Simulation summary

With DFT (r2SCAN), we obtain for Re3Si4 (space group I4/mmm) (at 16 GPa) a computed Eg of 0.00 eV.

Calculations on trigonal In2Ga2NSb3 (space group P3m1) with DFT (PBEsol) yield a cell volume per atom of 26.4 Å³ per atom.

With PET-MAD-S 1.6 (machine-learned potential), we obtain for tetragonal bismuth oxyselenide (Bi2O2Se) (space group I4/mmm) ((110) biaxial strain, ε = -1.5%) a strain energy per atom of 4.224 meV atom⁻¹ and a mean biaxial stress (tension positive) of -2.530 GPa.

Calculations on MgYCu3Ag (space group R3m) with hybrid DFT (HSE06) yield a formation energy of -0.21 eV per atom.

With SevenNet-l3i5+D3(BJ) (machine-learned potential), we obtain for monoclinic Cd2Ge2P3As (space group C2) a cell volume per atom of 23.0 Å³ per atom.

With DFT (PBEsol), we obtain for TiAgB (space group Cmcm) a bulk modulus B of 172 GPa.

Calculations on AlB2-type manganese diboride (ε_[1-100] = +0.75%, uniaxial) with DFT (PBEsol) yield a cell volume per atom of 7.4 Å³ per atom. Experimentally, unstrained MnB2 (P6/mmm) has a volume of 7.92 Å³/atom (diffraction).

With MACE-MPA-0 (machine-learned potential), we obtain for LaNiGa5 (space group P4/mmm) a G_VRH of 47.03 GPa, a Young's modulus (Voigt–Reuss–Hill average) of 115.7 GPa, an elastic stiffness coefficient c11 of 144.3 GPa, an elastic stiffness coefficient c12 of 33.58 GPa, an elastic stiffness coefficient c13 of 37.33 GPa and an elastic stiffness coefficient c33 of 138.8 GPa.

Calculations on Cu2Al2S3O (space group Pm) with DFT (r2SCAN) yield an electron effective mass m* of 0.31 mₑ.

With MACE-MPA-0 (machine-learned potential), we obtain for rhombohedral Si5C3 (space group R3m) (ε_[0001] = +1%, uniaxial) a lowest zone-centre optic mode frequency (negative when imaginary) of 93.37 cm⁻¹.

Calculations on spinel cadmium indate (space group Fd-3m) with r2SCAN+D3(BJ) yield a static dielectric constant of 10.1.

Calculations on Zr3PdPt2Zn3In3 (space group Imm2) (at 10 GPa) with DFT (PBEsol) yield a cell volume per atom of 16.4 Å³ per atom.